DFT results

Q: What does r²SCAN give for AsSc4Se3 (#164)?
A: The B_0 is 89 GPa.

Task: estimate the r2SCAN+rVV10 result for Br6CsHfIn (#216).
Answer: average volume per atom 32.9 Å3/atom

Task: estimate the HSE06 result for InSn2Se2Br (P21/m).
Answer: calculated band-gap energy 0.72 eV

Q: What does r²SCAN give for BeLi2O2 (#72)?
A: The E_f is -2.37 eV per atom.

Task: estimate the r²SCAN result for Fe2Ga (#164).
Answer: E_f -0.12 eV per atom

Task: estimate the r²SCAN result for Al8Mn5 (#12).
Answer: largest atom-resolved magnetic moment 3.16 Bohr magnetons, saturation magnetic polarisation J_s 0.00 T, absolute spin polarisation at the Fermi level 0.00 % and ferromagnetic stabilization energy relative to the lowest competing magnetic order -50 meV per magnetic atom

In experiments on La2O3 (P-3m1), the band gap is 5.4 eV (single crystal, optical absorption edge).
Q: What does r²SCAN give for La2O3 (Pnma)?
A: The calculated band-gap energy is 2.90 eV.

Task: estimate the r²SCAN result for RbYS2 (R-3m).
Answer: crystal density 3.61 g/cm^3, energy above the convex hull of competing phases -200 meV per atom and cohesive energy (E_coh) 4.85 eV per atom